1. LuRu3B (Pm-3m), at the lattice parameters of HfRu3B: MS2 electronic DOS in a window of about ±0.2 eV centered on the Fermi energy 1.101 states/eV per atom
2. AgZn2AlS2O2 (Fmm2): DFT-LDA mean atomic volume 15 Å³/atom
3. magnesium metasilicate (R32), pressure: 4 GPa: DFT (r2SCAN) mean atomic volume 8 Å³/atom [lab value: MgSiO3 (Pbca) at ambient pressure: volume 10.42 Å³/atom (diffraction)]
4. W6GeSi2 (P-62m): PET-OMat-S (machine-learned potential) isotropic shear modulus μ (Hill approximation) 56.89 GPa, isotropic Young's modulus in the Voigt–Reuss–Hill (VRH) scheme 158.5 GPa, elastic stiffness constant C11 298.6 GPa, elastic stiffness constant C12 218.8 GPa, elastic stiffness constant C13 221.7 GPa, elastic stiffness constant C33 298.0 GPa
5. Ga2Al2P3Sb (R3m), [0001]–[1-100] shear strain: +4.5%: DFT (PBEsol) (remark: without LO-TO splitting) top zone-centre optical mode 433 cm^-1
6. ordered PtSe1.2Te0.8 (P3m1), pressure: 0.5 GPa: rVV10 electronic DOS in a window of about ±0.4 eV centered on the Fermi energy 0.365 states/eV per atom
7. B19 VPt, uniaxially strained by +3% along [001]: DFT (PBEsol) (remark: without LO-TO splitting) top zone-centre optical mode 244 cm^-1
8. Ta3P5 (Cmcm): HSE03+SOC electronic DOS in a window of about ±0.4 eV centered on the Fermi energy 0.366 states/eV per atom